Simulation summary

RPBE run on cubic intermetallic NbWMoNi (space group F-43m, no. 216) finished: density of states within about 0.2 eV of the Fermi level = 1.210 states/eV per atom, mean Fermi velocity = 2.641 10⁵ m/s
RPBE run on fcc Al, -1% biaxial strain in the (110) plane finished: density of states within about 0.2 eV of the Fermi level = 0.408 states/eV per atom, mean Fermi velocity = 14.42 10⁵ m/s, Drude plasma energy (mean over directions) = 12.48 eV, resistivity times mean free path, ρλ (mean over directions) = 5.031 10⁻¹⁶ Ω m² [observed: unstrained Al (Fm-3m): product of resistivity and mean free path = 7.6 10⁻¹⁶ Ω m² (single crystal, by Fuchs' model, residual resistivity against thickness); unstrained Al (fcc, Fm-3m): plasma energy = 14.75 eV (optical)]
GGA-PBE run on B2 MgAg (space group Pm-3m) finished: density of states within about 0.2 eV of the Fermi level = 0.283 states/eV per atom, mean Fermi velocity = 13.18 10⁵ m/s, Drude plasma energy (mean over directions) = 8.532 eV, resistivity times mean free path, ρλ (mean over directions) = 9.042 10⁻¹⁶ Ω m²
vdW-DF run on fcc Ca (space group Fm-3m), +4.5% shear strain between [001] and [110] finished: density of states within about 0.2 eV of the Fermi level = 1.170 states/eV per atom, Drude plasma energy (mean over directions) = 4.280 eV, resistivity times mean free path, ρλ (mean over directions) = 13.39 10⁻¹⁶ Ω m², energy relative to the unstrained cell = 4.670 meV/atom, shear stress = 0.827 GPa
GGA-PBE run on trigonal NbVCN (space group P3m1, no. 156) finished: density of states within about 0.2 eV of the Fermi level = 0.684 states/eV per atom, mean Fermi velocity = 2.743 10⁵ m/s
r2SCAN+rVV10 run on trigonal zirconium titanium carbide ZrTi2C3 (space group P-3m1, no. 164) finished: density of states within about 0.2 eV of the Fermi level = 0.133 states/eV per atom
GGA-PBEsol run on tetragonal platinum gallium phosphide Pt5GaP (space group P4/mmm, no. 123) finished: density of states within about 0.2 eV of the Fermi level = 0.152 states/eV per atom, shear modulus (Hill average) = 76.95 GPa, Young's modulus (Hill average) = 209.1 GPa, elastic constant C11 = 324.9 GPa, elastic constant C12 = 242.3 GPa, elastic constant C13 = 179.3 GPa
LDA (VWN) run on rhombohedral intermetallic Au5Ag (space group R32, no. 155) finished: density of states within about 0.2 eV of the Fermi level = 0.309 states/eV per atom